Calculated properties

DFT-PBEsol gives BaSrSi4 in P2/m (+1.5% biaxial strain in the (010) plane, other dimensions held) a calculated band gap of 0.00 eV.
rSCAN predicts that orthorhombic Fe1 O6 Pb2 Ta1 in Pmm2 (under biaxial strain of -1% in the (010) plane) (remark: not the ground state) has a calculated band gap of 0.00 eV.
DFT-r2SCAN predicts that monoclinic In1 N6 Sc5 in C2/m (under biaxial strain of -1% in the (100) plane) has a calculated band gap of 0.83 eV.
DFT (LDA) gives an isolated sheet of S3 Se1 Ti2 a calculated band gap of 0.22 eV.
RPBE predicts that HfZr3C4 in Pm-3m has a calculated band gap of 0.00 eV.
DFT-PBEsol gives tetragonal H2 K1 N1 in I4̄ a calculated band gap of 1.84 eV.
PBE0@PBE gives trigonal Hf1 Se6 Sn1 Zr1 in P3m1 (+2% biaxial strain in (0001), no Poisson relaxation) a calculated band gap of 1.68 eV.
PBE0 predicts that alpha-Ag₃VO₄ (under biaxial strain of +3% in the (001) plane) has a calculated band gap of 2.85 eV.
DFT-PBE gives tetragonal As2 Co1 Li2 Mn1 in P4̄m2 (remark: doubtful) a calculated band gap of 0.00 eV.
PBE0@PBE gives NaYF4 in R-3m a calculated band gap of 10.05 eV.
DFT-PBE predicts that monoclinic Nb1 O8 Ti3 in C2/m (+1.2% [100] uniaxial strain) has a calculated band gap of 0.00 eV.
Experiment gives S1 Se1 Sn1 (alloy, P-3m1) a band gap of 1.59 eV (nanostructure, diffuse reflectance). r2SCANh predicts that trigonal S1 Se1 Sn1 in P3m1 (under biaxial strain of -0.8% in the (0001) plane) has a calculated band gap of 1.10 eV.
DFT-PBE gives trigonal Ga1 Ge2 Sb1 Te5 in P3m1 (under biaxial strain of -3% in the (0001) plane) a calculated band gap of 0.00 eV.
DFT-PBEsol gives orthorhombic Ge1 Si2 in Imm2 a calculated band gap of 0.44 eV.
DFT-PBEsol gives rhombohedral Hf1 O4 Zr1 in R3̄m a calculated band gap of 3.49 eV.
GW (G0W0@PBE) predicts that tetragonal Al1 As1 O4 in I4̄ (uniaxial strain ∥ [001]: -3%, transverse dimensions constant) has a calculated band gap of 7.69 eV.
In the lab, Cu1 S3 Ta1 (Pnma) shows an optical gap of 1.0 eV (roughly, at an unstated temperature, by diffuse reflectance, on a powder). PBE0 predicts that orthorhombic Cu1 S3 Ta1 in Pnma (under biaxial strain of -1.2% in the (001) plane) (remark: doubtful: the step to a band edge, which was taken from another method's bands, may not hold here) has a calculated band gap of 1.76 eV.
When unstrained AlN (wurtzite, P63mc) is measured, the band gap is 6.0 eV (300 K). DFT-PBE predicts that wurtzite AlN (under biaxial strain of +2.4% in the (112̄0) plane) has a calculated band gap of 3.89 eV.
DFT-PBEsol predicts that monoclinic Mo5 W1 in P2/m (uniaxial strain ∥ [100]: -1.5%, transverse dimensions constant) has a calculated band gap of 0.00 eV.
DFT-r2SCAN predicts that cubic Fe1 O6 Sr2 Ti1 in Fm3̄m (using the Sr₂HfFeO₆ cell parameters) has a calculated band gap of 0.00 eV.
DFT (LDA) predicts that orthorhombic Ge1 O6 Si2 in C222 (+1% [001] uniaxial strain) has a calculated band gap of 4.58 eV.
DFT-PBEsol gives orthorhombic Nb1 O7 Y3 in Cmmm (at 20 GPa) a calculated band gap of 2.73 eV.
PBE0@PBE gives mazorite (Ba₃P₂O₈) a calculated band gap of 7.89 eV.
DFT (LDA) predicts that tetragonal I6 Li1 Na1 O16 in P4̄ has a calculated band gap of 2.99 eV.